{"compound": "orthorhombic Au2PdSn", "space_group": "Pmmn, #59", "method": "r2SCAN meta-GGA", "mean atomic volume [Å3/atom]": 18}
{"compound": "monoclinic Co3O3(OH)", "space_group": "Pm, #6", "method": "r2SCAN+U", "mean atomic volume [Å3/atom]": 9}
{"compound": "tetragonal HgGa2Se4", "space_group": "I-42m, #121", "method": "HSEsol", "mean atomic volume [Å3/atom]": 25}
{"compound": "InGeSe3", "space_group": "P-31m", "method": "vdW-DF3-opt2", "mean atomic volume [Å3/atom]": 26}
{"compound": "rhombohedral ScCuGe", "space_group": "R3m, #160", "method": "r2SCAN meta-GGA", "mean atomic volume [Å3/atom]": 17}
{"compound": "rhombohedral KCr(CO3)2", "space_group": "R-3, #148", "method": "r2SCAN+U", "mean atomic volume [Å3/atom]": 12}
{"compound": "YZrSn", "space_group": "Pnma", "method": "r2SCAN meta-GGA", "mean atomic volume [Å3/atom]": 26}
{"compound": "ScPt2Al", "space_group": "P63/mmc", "method": "DFT (PBEsol)", "mean atomic volume [Å3/atom]": 17}
{"compound": "hexagonal La2Ir9Pb2B4", "space_group": "P6/mmm, #191", "method": "r2SCAN meta-GGA", "mean atomic volume [Å3/atom]": 17}
{"compound": "Rb2LiDyBr6", "space_group": "Fm-3m", "method": "r2SCAN+rVV10", "mean atomic volume [Å3/atom]": 32, "lab value": "Rb2LiDyBr6 (I4/mmm): volume 32.70 Å³/atom (diffraction)"}
{"compound": "tetragonal TlOCl", "space_group": "P4/nmm, #129", "method": "r2SCAN+rVV10", "mean atomic volume [Å3/atom]": 17}
{"compound": "orthorhombic CrOsP", "space_group": "Pnma, #62", "method": "r2SCAN meta-GGA", "mean atomic volume [Å3/atom]": 14}
{"compound": "hexagonal ZrAuCd", "space_group": "P-62m, #189", "system": "no spin", "method": "r2SCAN meta-GGA", "mean atomic volume [Å3/atom]": 20}
{"compound": "orthorhombic Tc2MnB3", "space_group": "Pnma, #62", "method": "r2SCAN meta-GGA", "mean atomic volume [Å3/atom]": 9}
{"compound": "rhombohedral Cu3Mo4Te8Br3", "space_group": "R3, #146", "method": "r2SCAN meta-GGA", "mean atomic volume [Å3/atom]": 26}
{"compound": "tetragonal RaBaZr2O6", "space_group": "P4/mmm, #123", "method": "r2SCAN meta-GGA", "mean atomic volume [Å3/atom]": 15}